## Al2O3 (space group Pbcn)
HSE06@PBE results
calculated band gap: 7.42 eV
experiment: Al2O3 (phase not stated): band gap = 8.8 eV

## sinoite (Si2N2O), -2.4% biaxial strain in the (001) plane, other dimensions held
PBEsol+D3(BJ) results
calculated band gap: 5.39 eV

## AuAsP2S7 (space group C2)
DFT (PBEsol) results
calculated band gap: 0.87 eV

## Sn3HgSe4 (space group R-3m), on the lattice of Pb3HgSe4
DFT-LDA results
calculated band gap: 0.00 eV

## LuCN (space group C2/m)
HSEsol results
calculated band gap: 1.78 eV

## SnGeSi2O8 (space group P1)
DFT (PBE) results
calculated band gap: 3.08 eV

## Y2AlSi2 (space group Immm), +3% uniaxial strain along [010]
r2SCAN meta-GGA results
calculated band gap: 0.00 eV

## AgLi5AlSn (space group R3m), -2.4% uniaxial strain along [0001]
DFT-LDA results
calculated band gap: 0.00 eV

## AgNiAl2 (space group P-6m2)
DFT (PBEsol) results
calculated band gap: 0.00 eV

## MgSnN2 (space group P3m1), -3% biaxial strain in the (0001) plane, other dimensions held
HSE03 results
calculated band gap: 0.72 eV
experiment: unstrained MgSnN2 (alloy, Fm-3m): band gap = 2.3 eV

## MnFePdNi5 (space group P4/mmm), -2.25% biaxial strain in the (001) plane
DFT-LDA results
calculated band gap: 0.00 eV

## ZrTe2 (space group Cmc21)
r²SCAN+rVV10 results
calculated band gap: 0.00 eV

## LuScNi4O8 (space group C2/m)
HSEsol results
calculated band gap: 0.00 eV

## CdMgC2S6 (space group R-3), -0.5% biaxial strain in the (0001) plane
revTPSS results
calculated band gap: 0.96 eV

## chalcopyrite MgSiP2
DFT (PBEsol) results
calculated band gap: 1.15 eV
experiment: band gap = 2.03 eV (chalcopyrite, 298 K, pseudodirect, E perpendicular to c, photoconductivity)

## BaCaTi2O6 (space group Fm-3m), -1.2% biaxial strain in the (001) plane
WC results
calculated band gap: 1.76 eV